DFT results

Task: estimate the evGW@r2SCAN result for zinc-blende aluminium nitride (+4.5% uniaxial strain along [001], other dimensions held).
Answer: theoretical band gap 5.36 eV
Measurements on unstrained AlN (zinc blende, F-43m) find a band gap of 5.34 eV (indirect).

Task: estimate the GW (G0W0@HSE06) result for Pb4O2SBr2 (C2/m).
Answer: theoretical band gap 2.86 eV

Q: What does rVV10 give for beta-oxalic acid (C2H2O4)?
A: The theoretical band gap is 3.16 eV.

Q: What does DFT-r2SCAN give for WMnNiAl (F-43m)?
A: The theoretical band gap is 0.00 eV.

Task: estimate the DFT-HSE06 result for tetragonal AuLiO2Te2Y2 (#115).
Answer: theoretical band gap 1.38 eV

Task: estimate the DFT-HSE06 result for tetragonal MgO2Zn (#115) (+2% uniaxial strain along [001]).
Answer: theoretical band gap 3.65 eV
When MgO2Zn (alloy, P63mc) is measured, the band gap is 4.5 eV (film).

Q: What does HISS give for Li2ZnSnSTe3 (Cm)?
A: The theoretical band gap is 1.60 eV.

Q: What does DFT-r2SCAN give for RbMgTlF4 (I4mm) (+2.4% biaxial strain in the (001) plane)?
A: The theoretical band gap is 4.80 eV.

Q: What does DFT (LDA) give for C2GeSi7 (R3m)?
A: The theoretical band gap is 0.00 eV.

Q: What does DD-r2SCANH give for γ-CuBr (F-43m) (at 2 GPa) (remark: doubtful: differences from other cells or methods may come from unequal k-meshes, smearings or other settings)?
A: The theoretical band gap is 1.97 eV.
When CuBr (cubic (Td), F-43m) at ambient pressure is measured, the band gap is 3.08 eV (single crystal, direct).

Q: What does DFT-r2SCAN give for hexagonal CoIrNb (#194) (+3.6% uniaxial strain along [11-20], other dimensions held)?
A: The theoretical band gap is 0.00 eV.

Q: What does HSE03 give for tetragonal HfInNbZn (#99)?
A: The theoretical band gap is 0.00 eV.

Task: estimate the PBE0 result for monoclinic NP3Pt2 (#4) (-4.5% uniaxial strain along [010], other dimensions held).
Answer: theoretical band gap 1.48 eV

Task: estimate the AM05 result for tetragonal Ga5MoSc2 (#107).
Answer: theoretical band gap 0.00 eV

Task: estimate the GW (G0W0@r2SCAN) result for ZnCd3SeTe3 (Pmm2).
Answer: theoretical band gap 1.54 eV

Task: estimate the DFT-HSE06 result for CuHfN2 (P3m1).
Answer: theoretical band gap 0.00 eV

Task: estimate the PBEsol+D3(BJ) result for trigonal Al2C2Ca (#164) (at 2 GPa).
Answer: theoretical band gap 0.71 eV

Q: What does optB88-vdW give for orthorhombic Cs2FH2I3 (#42)?
A: The theoretical band gap is 3.45 eV.

Q: What does DFT (LDA) give for rhombohedral AlMgPSe (#160)?
A: The theoretical band gap is 2.09 eV.

Q: What does vdW-DF3-opt2 give for monoclinic Ge2MoSi2W (#12)?
A: The theoretical band gap is 0.00 eV.

Q: What does DFT-r2SCAN give for Cu2HgSiSeTe3 (Cm) (-3.6% uniaxial strain along [100])?
A: The theoretical band gap is 0.31 eV.

Q: What does r2SCAN+D3(BJ) give for rhombohedral FH4K5 (#166) (+1.2% shear strain between [0001] and [11-20])?
A: The theoretical band gap is 3.93 eV.

Task: estimate the HISS result for tetragonal Al2GaN5Tl2 (#119).
Answer: theoretical band gap 1.56 eV

Q: What does DFT-HSE06 give for monoclinic Br3IO2Sr4 (#8)?
A: The theoretical band gap is 4.67 eV.

Task: estimate the GW (G0W0@r2SCAN) result for NaCu3Se2 (P-3m1).
Answer: theoretical band gap 1.15 eV

Task: estimate the r2SCAN+SOC result for MoPt2-type Pt2W (-1.5% uniaxial strain along [100]).
Answer: theoretical band gap 0.00 eV

Q: What does BEEF-vdW give for tetragonal F6Fr3Sc (#87) (on the lattice of Fr3LuF6)?
A: The theoretical band gap is 5.46 eV.

Q: What does DD-RSH-CAM give for In2Ga2AlAs2P3 (Cm)?
A: The theoretical band gap is 1.82 eV.

Task: estimate the rVV10 result for trigonal GeS3TeZr (#156).
Answer: theoretical band gap 0.00 eV

Q: What does DFT-HSE06 give for tetragonal Cu2HfTi3 (#123)?
A: The theoretical band gap is 0.00 eV.

Task: estimate the DFT-HSE06 result for Rb2RuO2Cl4 (I4/mmm).
Answer: theoretical band gap 3.14 eV

Q: What does HSE06+D3 give for tetragonal vanadium(V) fluoride (VF5) (#85) (at 1.5 GPa)?
A: The theoretical band gap is 5.28 eV.